DFT results

- IrPtCo2Cu2 intermetallic (space group P3m1), uniaxially strained by +1.5% along [0001]: PBEsol N(E) within ~0.4 eV of EF 1.016 states/eV per atom, spin polarization near EF -45.76 %, largest local spin magnetic moment μ_spin 1.752 μ_B, strain energy 2.737 meV per atom, σ_uniaxial (tensile > 0) 4.773 GPa
- A-lanthana, under biaxial strain of +3% in the (0001) plane: r2SCAN (remark: without LO-TO splitting) highest optical phonon frequency at Γ 435 cm^-1; vs measured: unstrained La2O3 (P-3m1): highest zone-centre phonon = 408 cm⁻¹ (single crystal, Raman spectroscopy)
- ordered Ge1.5Si1.5N4 (space group C2), uniaxially strained by +2.4% along [100]: PET-OMat-S (machine-learned potential) strain energy 6.466 meV per atom, σ_uniaxial (tensile > 0) 8.046 GPa
- ZrW2MoSe8 (space group P-6m2): PBE+D3(BJ) ΔHf -0.69 eV/atom
- ordered Sn0.5Ge0.5O2 (space group Pmn21), under biaxial strain of -1.6% in the (001) plane: PET-OMat-S (machine-learned potential) strain energy 5.483 meV per atom, mean in-plane normal stress in the tension-positive convention -4.967 GPa
- alpha-cesium lead triiodide (space group Pm-3m): PET-MAD-S 1.6 (machine-learned potential) ΔHf -1.32 eV/atom; vs measured: CsPbI3 (Pnma): formation enthalpy = -538.9 kJ/mol (solution calorimetry in DMSO)
- sodium lanthanum hafnium oxide (NaLaHf2O6) (space group Amm2), at p = 4 GPa: PBEsol mh* (harmonic average over directions) 1.367 m₀
- zirconium(IV) sulfide, atomically thin sheet, in-plane εxx = εyy = +2%: GFN1-xTB (tight binding) lowest Γ-point phonon frequency excluding acoustic modes (imaginary reported as negative) 146.7 cm^-1